Simulation summary

- Ta2NbGe3C6 (No. 156): r²SCAN elastic tensor component C33 370.3 GPa, elastic tensor component C44 46.04 GPa, Poisson's ratio (Voigt–Reuss–Hill average) 0.307, longitudinal wave speed cL in a polycrystal 6.232 km/s, aggregate shear-wave velocity VS 3.291 km/s, θD from the mean sound velocity 464.1 K
- LaCu4Sn2 (No. 140): GGA-PBEsol elastic tensor component C33 236.5 GPa, elastic tensor component C44 38.39 GPa, Poisson's ratio (Voigt–Reuss–Hill average) 0.328, longitudinal wave speed cL in a polycrystal 4.335 km/s, aggregate shear-wave velocity VS 2.195 km/s, θD from the mean sound velocity 280.7 K
- Nb2Ti3Cu4 (No. 164): r²SCAN elastic tensor component C33 207.8 GPa, elastic tensor component C44 23.91 GPa, Poisson's ratio (Voigt–Reuss–Hill average) 0.451, longitudinal wave speed cL in a polycrystal 4.893 km/s, aggregate shear-wave velocity VS 1.458 km/s, θD from the mean sound velocity 200.9 K
- ScAgZn4 (No. 186): GGA-PBEsol elastic tensor component C33 156.5 GPa, elastic tensor component C44 29.40 GPa, Poisson's ratio (Voigt–Reuss–Hill average) 0.395, longitudinal wave speed cL in a polycrystal 4.155 km/s, aggregate shear-wave velocity VS 1.728 km/s, θD from the mean sound velocity 233.9 K
- Cs2PdTeO6 (P-3m1): r²SCAN elastic tensor component C33 242.8 GPa, elastic tensor component C44 3.30 GPa, Poisson's ratio (Voigt–Reuss–Hill average) 0.326
- Cs2CeBr6 (No. 164), fixed Cs2CeCl6 cell: r²SCAN elastic tensor component C33 49.17 GPa, elastic tensor component C44 11.15 GPa, Poisson's ratio (Voigt–Reuss–Hill average) 0.316, longitudinal wave speed cL in a polycrystal 3.075 km/s, aggregate shear-wave velocity VS 1.594 km/s, θD from the mean sound velocity 165.6 K
- wurtzite CdS (No. 186): GGA-PBEsol elastic tensor component C33 96.37 GPa, elastic tensor component C44 15.18 GPa, Poisson's ratio (Voigt–Reuss–Hill average) 0.371, longitudinal wave speed cL in a polycrystal 4.191 km/s, aggregate shear-wave velocity VS 1.895 km/s, θD from the mean sound velocity 218.7 K [expt.: C33 = 93.8 GPa (hexagonal, class 6mm), C44 = 14.8 GPa (wurtzite), Poisson's ratio = 0.364 (isotropic average of measured elastic constants), longitudinal speed of sound = 4.24 km/s (wurtzite), transverse speed of sound = 1.84 km/s (wurtzite), Debye temperature = 215 K (hexagonal)]
- ScAgTe2 (No. 156): r²SCAN elastic tensor component C33 80.70 GPa, elastic tensor component C44 10.62 GPa, Poisson's ratio (Voigt–Reuss–Hill average) 0.365, longitudinal wave speed cL in a polycrystal 3.498 km/s, aggregate shear-wave velocity VS 1.612 km/s, θD from the mean sound velocity 175.5 K
- Rh2Ga2Sn (No. 164): HSE (remark: doubtful) elastic tensor component C33 265.3 GPa
- Zr3Pt4Sb4 (No. 121): r²SCAN elastic tensor component C33 180.0 GPa, elastic tensor component C44 57.91 GPa, Poisson's ratio (Voigt–Reuss–Hill average) 0.312, longitudinal wave speed cL in a polycrystal 4.398 km/s, aggregate shear-wave velocity VS 2.299 km/s, θD from the mean sound velocity 268.4 K
- CsGaCdCl6 (No. 149): DFT-LDA elastic tensor component C33 34.99 GPa, elastic tensor component C44 10.95 GPa, Poisson's ratio (Voigt–Reuss–Hill average) 0.385, longitudinal wave speed cL in a polycrystal 3.357 km/s, aggregate shear-wave velocity VS 1.454 km/s, θD from the mean sound velocity 159.6 K
- Ti2FeIr2PdZn2 (P-4m2): r²SCAN elastic tensor component C33 273.3 GPa, elastic tensor component C44 121.6 GPa, Poisson's ratio (Voigt–Reuss–Hill average) 0.315, longitudinal wave speed cL in a polycrystal 5.360 km/s, aggregate shear-wave velocity VS 2.785 km/s, θD from the mean sound velocity 387.8 K